Formula & Space group & Case & Theory & Remark & Result & observed \\
\hline
1T-niobium(IV) sulfide & P-3m1 & at p = 1.5 GPa & r2SCAN+D3(BJ) & - & ΔV/V$_{0}$ -3.240 % & - \\
Ga5Al3N7As & P3m1 & - & r2SCAN+rVV10 & - & cell parameter a 3.117 Å; cell parameter along the c axis 23.84 Å; density 4.987 g/cm³; average distance from each atom to its closest neighbor 1.944 Å & - \\
RuO2 & Pa-3 & - & MACE-MPA-0 (machine-learned potential) & - & G$_{VRH}$ 115.3 GPa; modulus of elasticity (Hill average) 304.7 GPa; C11 448.6 GPa; C12 202.8 GPa; C44 110.5 GPa; ν$_{VRH}$ 0.322 & C44 = 144 GPa (Brillouin scattering) \\
orthorhombic ordered In$_{0.5}$Ga$_{0.5}$Sb & Cmmm & - & DFT-HSE06 & - & theoretical bandgap energy 0.00 eV & In0.5Ga0.5Sb (alloy, F-43m): band gap = 0.34 eV \\
antiperovskite Ba3SnO & Pm-3m & +1.5% biaxial strain in the (001) plane & DFT-PBEsol & - & E(ε) − E(0) 3.529 meV per atom; half-trace of the in-plane stress tensor (compression negative) 1.184 GPa & - \\
tetragonal Zr$_{2}$VNiGe$_{2}$ & P-4m2 & - & DFT-r2SCAN & doubtful & frequency of the lowest Γ-point optical mode (negative values denote imaginary frequencies) 102.7 1/cm & - \\
orthorhombic NbWAl$_{2}$Rh$_{2}$ & Imm2 & - & DFT-r2SCAN & - & average DOS within approximately ±0.2 eV of the Fermi level 0.814 states/eV per atom & - \\
cubic Ni$_{2}$CoSn & F-43m & - & MGGAC & - & average DOS within approximately ±0.2 eV of the Fermi level 0.698 states/eV per atom; Fermi velocity averaged over the Fermi surface 4.880 10⁵ m/s; near-E$_{F}$ spin polarization -43.26 %; largest local magnetic moment (spin contribution) 1.707 μB & - \\
CdMg3O4 & Pmm2 & - & DFT-HSE06 & - & theoretical minimum direct band gap 3.310 eV; optical transition energy (median) 10.36 eV & - \\
rhombohedral TiTaCo$_{3}$Cu & R3m & - & DFT-PBEsol & - & average volume per atom 12.2 Å³/atom & - \\
trigonal Rh$_{5}$Co & P-3m1 & -0.5% equibiaxial strain in (0001) & DFT-r2SCAN & - & theoretical bandgap energy 0.00 eV & - \\
trigonal W$_{2}$CoPt$_{2}$Si$_{4}$ & P3m1 & - & SevenNet-l3i5 (machine-learned potential) & - & G$_{VRH}$ 24.56 GPa; modulus of elasticity (Hill average) 70.43 GPa; C11 199.3 GPa; C12 155.0 GPa; C13 169.0 GPa; C33 234.1 GPa & - \\
trigonal Fe$_{7}$Mn$_{3}$ & P3m1 & [0001], [11-20] shear strain component = +4.5% & DFT-r2SCAN & - & average distance from each atom to its closest neighbor 2.349 Å; shortest Mn–neighbor distance in the first coordination shell 2.356 Å; longest Mn–neighbour distance in the first coordination sphere 2.553 Å & - \\
monoclinic Zr$_{3}$In$_{2}$S$_{6}$ & C2/m & - & DFT-r2SCAN & - & shortest S–neighbor distance in the first coordination shell 2.585 Å; longest S–neighbour distance in the first coordination sphere 2.603 Å & - \\
tetragonal TaPd & P4/mmm & - & HSE12s & - & frequency of the lowest Γ-point optical mode (negative values denote imaginary frequencies) 124.1 1/cm & - \\
hexagonal CoNi$_{5}$ & P-62m & - & PBEsol+SOC & - & average DOS within approximately ±0.2 eV of the Fermi level 1.511 states/eV per atom; largest local magnetic moment (spin contribution) 1.778 μB; maximum absolute local orbital moment 0.073 μB & - \\
cubic IrMo$_{7}$ & Fm-3m & - & DFT-r2SCAN & - & average DOS within approximately ±0.2 eV of the Fermi level 1.044 states/eV per atom & - \\
Au4Ag3CdIn & P-1 & P-1 order with 100% unlike pairs & DFT-r2SCAN & - & formation enthalpy -0.14 eV atom⁻¹ & - \\
C13H10N4Te5 & C2 & -0.75% biaxial strain in the (010) plane & rVV10 & - & hole effective mass m$_{h}$* harmonically averaged over directions 1.170 m0; E(ε) − E(0) 0.186 meV per atom; half-trace of the in-plane stress tensor (compression negative) -0.285 GPa & - \\
orthorhombic IrB$_{2}$ (iridium diboride) & Pmmn & - & rSCAN & - & average DOS within approximately ±0.2 eV of the Fermi level 0.261 states/eV per atom & - \\
rhombohedral KAg$_{2}$BiCl$_{6}$ & R-3 & - & WC & - & electron band mass 0.96 m0 & - \\
tetragonal FePtAuCu & I-4m2 & - & EAM (force field) & - & B$_{0}$ 178 GPa & - \\
monoclinic ordered Sn$_{0.25}$Si$_{0.75}$O$_{2}$ & C2 & - & DFT-PBEsol & - & total (electronic + ionic) dielectric constant 4.8 & - \\
trigonal LaMnSbO$_{6}$ & P312 & at p = 3 GPa & DFT-PBEsol & - & magnetic moment 0.33 μB per atom & - \\
triclinic C$_{4}$N$_{5}$S$_{3}$ & P-1 & +2% equibiaxial strain in (100) & rVV10 & - & average volume per atom 13.8 Å³/atom & unstrained C4N5S3 (P-1): volume = 14.26 Å³/atom (293 K, diffraction) \\
tetragonal Cs$_{2}$NaNbOF$_{5}$ & I4mm & uniaxially strained by +1% along [110] & SevenNet-0 (machine-learned potential) & - & E(ε) − E(0) 0.202 meV per atom; uniaxial stress (tension positive) 0.354 GPa & - \\
orthorhombic AgHS & Aem2 & - & HLE17 & - & electron band mass 0.51 m0 & - \\
monoclinic CoAgInSb & P2/m & - & SevenNet-0 (machine-learned potential) & - & G$_{VRH}$ 20.88 GPa; modulus of elasticity (Hill average) 57.56 GPa; ν$_{VRH}$ 0.379; v$_{L}$ (polycrystal) 3.608 km/s; speed of sound (shear waves, polycrystal) 1.595 km/s; Debye characteristic temperature from elastic data 196.1 K & - \\
hexagonal Ni$_{3}$AuSn$_{2}$ & P6/mmm & ordered, space group P6/mmm, 67% unlike pairs & DFT-r2SCAN & - & average DOS within approximately ±0.4 eV of the Fermi level 0.659 states/eV per atom & - \\
Ir3WO8 & Immm & - & DFT-PBEsol & - & average DOS within approximately ±0.4 eV of the Fermi level 0.398 states/eV per atom; near-E$_{F}$ spin polarization 8.59 %; largest local magnetic moment (spin contribution) 0.327 μB & - \\
rhombohedral Pb$_{2}$Zn$_{2}$S$_{3}$Te & R3m & - & DFT-HSE06 & - & formation enthalpy -0.54 eV atom⁻¹ & - \\
Al3P2As & P3m1 & - & optB88-vdW & - & average volume per atom 21.6 Å³/atom & - \\